WC-type NNb | MACE-MPA-0 (machine-learned potential) | bulk modulus 408 GPa; vs expt.: NNb (hexagonal epsilon-NNb, P63/mmc): bulk modulus 360 GPa (powder, synchrotron XRD in diamond-anvil cell)